{"compound": "Mg3ZnTi2O8", "space_group": "R-3m", "method": "r2SCAN", "remark": "doubtful", "electron effective mass [m₀]": 4.25}
{"compound": "PdSn", "space_group": "P63/mmc", "system": "on the lattice of AuSn", "method": "SG4", "lowest ω_opt(Γ) (< 0 if imaginary) [cm-1]": 71.95}
{"compound": "Rb₂NaRhI₄Br₂", "space_group": "No. 12", "method": "DD-r2SCANH", "calculated band gap [eV]": 3.23}
{"compound": "EuCu₂Sn₂", "space_group": "No. 12", "method": "PBEsol", "density of states N(E) averaged over approximately E_F ± 0.2 eV [states/eV per atom]": 1.372, "spin polarization near E_F [%]": 71.78, "maximum spin magnetic moment on a single atom [μB]": 6.744}
{"compound": "RbC₂N₂Br", "space_group": "No. 12", "method": "PET-MAD-S 1.6 (machine-learned potential)", "lowest ω_opt(Γ) (< 0 if imaginary) [cm-1]": -60.03}
{"compound": "TaMo4", "space_group": "I4/m", "system": "+3.6% biaxial strain in the (001) plane", "method": "CHGNet 0.3.0 (machine-learned potential)", "remark": "without LO-TO splitting", "highest phonon wavenumber at q = 0 (without LO–TO splitting) [cm-1]": 133}
{"compound": "MgZrGa₆", "space_group": "No. 123", "method": "PBEsol", "enthalpy of formation [eV atom⁻¹]": -0.29}
{"compound": "CaZnP", "space_group": "C2/m", "method": "RPA@r2SCAN", "enthalpy of formation [eV atom⁻¹]": -0.84}
{"compound": "Hg₂MnZnS₂Se₂", "space_group": "No. 1", "system": "ε_biax = +1.5% in the (001) plane", "method": "r2SCAN", "unit-cell parameter a [Å]": 4.170, "b-axis length [Å]": 7.246, "unit cell dimension c [Å]": 7.819, "volumetric mass density [g/cm^3]": 6.131, "average nearest-neighbor distance [Å]": 2.477, "minimum first-shell coordination distance d_min of Zn [Å]": 2.383}
{"compound": "MgZn₂F₆", "space_group": "No. 162", "system": "external pressure of 8 GPa", "method": "WC", "calculated E_g (direct) [eV]": 5.054}
{"compound": "Sn₃S₂Se₂Te₂", "space_group": "No. 156", "method": "rVV10", "remark": "without LO-TO splitting", "highest phonon wavenumber at q = 0 (without LO–TO splitting) [cm-1]": 267}
{"compound": "Ba2Lu2O5", "space_group": "P4/mmm", "system": "+1.5% biaxial strain in the (001) plane", "method": "r2SCAN", "perpendicular strain ε_⊥ along the (001) normal [%]": -1.267}
{"compound": "Cd₃HgSTe₃", "space_group": "No. 6", "system": "external pressure of 3 GPa", "method": "Stillinger-Weber (force field)", "remark": "without LO-TO splitting", "highest phonon wavenumber at q = 0 (without LO–TO splitting) [cm-1]": 357}
{"compound": "ZrWV₂", "space_group": "No. 225", "method": "RPA@r2SCAN", "enthalpy of formation [eV atom⁻¹]": 0.12}
{"compound": "TaMnCrS6", "space_group": "Cm", "method": "rVV10", "cell volume per atom [A^3/atom]": 19.2}
{"compound": "ordered Cd₀.₆Hg₀.₄Se", "space_group": "No. 119", "system": "+1% uniaxial deformation along [100]", "method": "r2SCAN", "strain energy [meV atom⁻¹]": 0.375, "uniaxial stress (+ tensile, − compressive) [GPa]": 0.413}
{"compound": "Tl2LiIrCl6", "space_group": "I4/m", "method": "PBEsol", "hole eff. mass (directional harmonic avg.) [m₀]": 1.552, "G_H [GPa]": 7.77, "Hill Young's modulus E_H [GPa]": 21.45, "second-order elastic constant C11 [GPa]": 51.43, "second-order elastic constant C12 [GPa]": 20.54}
{"compound": "Ca4AsPO", "space_group": "I4mm", "method": "HLE16", "orientationally averaged electronic relative permittivity ε_r,∞": 6.725, "static refractive index n(0) averaged over directions": 2.593}
{"compound": "half-Heusler titanium cobalt antimonide", "space_group": "No. 216", "system": "ε_biax = +0.8% in the (001) plane", "method": "PBEsol", "lowest ω_opt(Γ) (< 0 if imaginary) [cm-1]": 230.2, "directionally averaged lattice thermal conductivity κ_L at 300 K [W/(m·K)]": 22.88, "κ_lat ⊥ c at 300 K [W/(m·K)]": 22.65, "lattice thermal conductivity κ_L along c at 300 K [W/(m·K)]": 23.34, "lattice thermal conductivity (κ_xx + κ_yy + κ_zz)/3 at 300 K with one isotope per element [W/(m·K)]": 23.42, "observed": "unstrained TiCoSb (F-43m): thermal conductivity = 25 W/(m K) (300 K); unstrained TiCoSb (half-Heusler, F-43m): thermal conductivity = 8.07 W/(m K) (300 K, lattice part, electronic part subtracted by Wiedemann-Franz law)"}
{"compound": "D022 tantalum trialuminide", "system": "ε_biax = +2% in the (001) plane", "method": "EAM (force field)", "strain energy [meV atom⁻¹]": 3.703, "avg. in-plane stress (+ = tension) [GPa]": 1.529}
{"compound": "HfW₂AlN₄", "space_group": "No. 156", "method": "r2SCAN", "calculated band gap [eV]": 0.00}
{"compound": "Mg₂Sn₂Se₃Te", "space_group": "No. 8", "method": "HSE12s", "calculated band gap [eV]": 0.67}
{"compound": "ZrCoNi₄", "space_group": "No. 216", "system": "external pressure of 2.5 GPa", "method": "HSE12s", "remark": "doubtful: the run may have ended in a false, metastable or unconverged electronic or spin state", "density of states N(E) averaged over approximately E_F ± 0.2 eV [states/eV per atom]": 0.409, "spin polarization near E_F [%]": -0.73, "maximum spin magnetic moment on a single atom [μB]": 1.969}
{"compound": "Sr₃S₂Te", "space_group": "No. 164", "system": "same cell size and shape as Ba₃S₂Te", "method": "HSE06", "calculated E_g (direct) [eV]": 2.680}